[OFR2] PbSr2H8 (C2/m, #12), on the lattice of Sr2SnH8: theoretical E_g (direct) = 1.734 eV
[r2SCAN+rVV10] TlAlAu2Ti2 (P-4m2, #115): theoretical E_g (direct) = 0.598 eV
[GW (G0W0 from HSE06)] monoclinic InSe (C2/m): theoretical E_g (direct) = 2.148 eV [measured: InSe (hexagonal layered): smallest direct gap = 1.4 eV]
[revTPSS] NaSb (P2_1/c, #14): theoretical E_g (direct) = 0.729 eV [measured: band gap = 0.82 eV]
[HSE06] SrNb2S6 (P-31m): theoretical E_g (direct) = 1.855 eV, median of the energy distribution of optical transitions = 3.910 eV
[LDA] ε-tellurium tetraiodide, +2.25% uniaxial strain along [001]: theoretical E_g (direct) = 1.483 eV
[MN15] LuTiTaO6 (P-31c), on the lattice of LaTiTaO6: theoretical E_g (direct) = 6.731 eV
[PBEsol] epsilon-indium sulfide: theoretical E_g (direct) = 0.681 eV [measured: In2S3 (β, I41/amd): smallest direct gap = 2.03 eV (300 K, optical)]
[HSE06] chalcopyrite zinc tin arsenide, -1.5% biaxial strain in the (001) plane: theoretical E_g (direct) = 0.719 eV, E_strain = 3.631 meV per atom, mean in-plane stress (negative in compression) = -1.511 GPa [measured: unstrained ZnSnAs2 (I-42d): band gap = 0.7 eV (polycrystal, thermal gap from Arrhenius slope of high-temperature conductivity)]
[HSE06] Al3InSb2As2 (R3m, #160): theoretical E_g (direct) = 0.337 eV
[HSE06+D3] C4F6 (R-3m, #166), at 3 GPa: theoretical E_g (direct) = 7.582 eV
[HSE06] Ni2Ca5Sr3S12 (R32, #155), -0.8% biaxial strain in the (11-20) plane: theoretical E_g (direct) = 1.022 eV